Simulation summary

compound; space group; case; method; remark; result; experimental value
MoHfCN; P3m1, trigonal; -; DFT-LDA; -; formation energy -0.86 eV/atom; -
NbSi2 (niobium disilicide); Fm-3m, cubic; -; PBE+rVV10L; -; calculated band gap 0.00 eV; NbSi2 (P6222): band gap 0 eV (a metal, no gap)
HfSi3O8; C2; +1.6% uniaxial strain along [001]; WC; -; mean electron effective mass 0.77 m_e; -
LuNbP2I2; Pm; +4.5% biaxial strain in the (100) plane, other dimensions held; PBE+D3(BJ); doubtful; mean electron effective mass 1.08 m_e; -
GeSi2O6; C2, monoclinic; uniaxial strain ∥ [001]: +1.2%; HSE06@PBE; -; calculated band gap 6.66 eV; -
ordered AlTe0.5Se0.375S0.125; P3m1, trigonal; -2.4% isotropic strain within the (0001) plane; r2SCAN+D3(BJ); doubtful; mean electron effective mass 0.62 m_e; -
InF3; R-3c; -; r²SCAN; doubtful: two programs disagree under PBEsol; calculated smallest direct gap 5.108 eV; band gap 8.2 eV
ordered Ge1.5Si1.5N4; P-6, hexagonal; uniaxial strain ∥ [0001]: +1%; HSE06@PBE; -; calculated band gap 4.30 eV; -
ScB4N5; R3m, rhombohedral; -; MACE-MPA-0 (machine-learned potential); -; "elastic constant C11 546.6 GPa; elastic constant C12 172.6 GPa; elastic constant C13 149.3 GPa; elastic constant C33 622.8 GPa; elastic constant C44 -294.9 GPa"; -
HfSSe; -; sheet; r²SCAN; -; "lattice constant a 3.702 Å; lattice constant b 6.403 Å; mean distance to the nearest neighbour 2.583 Å; height between the outermost atoms 3.187 Å; shortest distance from Se to its first shell of neighbours 2.663 Å; longest distance from Se to its first shell of neighbours 2.669 Å"; -
Cu2AgPt; C2/m, monoclinic; -; GGA-PBEsol; -; formation energy 0.01 eV/atom; -
WSeTe; P-3m1; -; r2SCAN+D3(BJ); -; calculated band gap 0.77 eV; -
CdHg2Te3; C2, monoclinic; +1.2% isotropic strain within the (001) plane; HSE06@PBE; -; calculated smallest direct gap 1.264 eV; -
ordered SnS0.5Se0.5; Pmn2_1, orthorhombic; -; r2SCAN+rVV10; -; lowest optical phonon at the zone centre (negative if imaginary) 37.87 cm⁻¹; -
Pt3Se4Te2; P-3m1; -; PBE+D3(BJ); -; formation energy -0.36 eV/atom; -
ordered GaP0.4As0.6; R3m, rhombohedral; uniaxial strain ∥ [11-20]: +1.5%; PBE+D3(BJ); -; hole mass (harmonic mean over directions) 0.121 m_e; -
In3GaO6; R32; +1.5% biaxial strain in the (10-10) plane; GGA-PBEsol; -; strain normal to the (10-10) plane -1.329 %; -
ordered Ba0.5Sr0.5RuO3; Amm2, orthorhombic; -; GGA-PBE; -; net magnetic moment 0.09 μB/atom; -
TiCa2SiO6; P4/mmm, tetragonal; uniaxial strain ∥ [110]: +1%; GGA-PBE; -; mean electron effective mass 0.55 m_e; -
PbSi2CGe2; P3m1, trigonal; +1.6% isotropic strain within the (0001) plane; rVV10; -; "density of states within about 0.2 eV of the Fermi level 0.250 states/eV per atom; energy relative to the unstrained cell 4.813 meV/atom; mean in-plane stress, positive in tension 2.518 GPa"; -
FeS; P63/mmc; -; rev-vdW-DF2; -; calculated band gap 0.00 eV; FeS (hexagonal troilite, P-62c): band gap 0.04 eV
hexagonal close-packed rhenium; -; -; GGA-PBEsol; -; lowest optical phonon at the zone centre (negative if imaginary) 87.35 cm⁻¹; -
IrCo2; I4/mmm, tetragonal; external pressure of 10 GPa; GGA-PBEsol; -; net magnetic moment 0.00 μB/atom; -
CsNaSe; P4/nmm, tetragonal; -; PET-OMat-S (machine-learned potential); without LO-TO splitting; highest zone-center phonon frequency 210 cm-1; -
ZrMg2O4; Imma, orthorhombic; uniaxial strain ∥ [010]: +3%; MACE-MPA-0 (machine-learned potential); -; volume 12.4 Å³/atom; -
TiHf2GeO8; Cm, monoclinic; (001) biaxial strain, ε_∥ = +1%, ε_⊥ = 0; optB88-vdW; -; calculated smallest direct gap 2.942 eV; -
rutile HfO2; P42/mnm; +2.4% biaxial strain in the (001) plane; GGA-PBE; -; strain normal to the (001) plane -1.346 %; -
half-Heusler RuTiSb; -; -; DFT-LDA; -; formation energy -0.45 eV/atom; -
Mo2Ti2CN3; P3m1, trigonal; uniaxial strain ∥ [0001]: -1.5%; rSCAN; -; calculated band gap 0.00 eV; -
NbBiLi2O6; R-3, rhombohedral; -; PET-OMat-S (machine-learned potential); -; bulk modulus 120 GPa; -
ordered ZnSn0.5Ge0.5O3; R3, rhombohedral; -; SevenNet-l3i5 (machine-learned potential); -; "shear modulus (Hill average) 79.12 GPa; Young's modulus (Hill average) 206.8 GPa; elastic constant C11 315.8 GPa; elastic constant C12 146.1 GPa; elastic constant C13 110.6 GPa; elastic constant C33 258.2 GPa"; -
Ge2SnN4; Pm, monoclinic; -; LAK; doubtful; hole mass (harmonic mean over directions) 2.001 m_e; -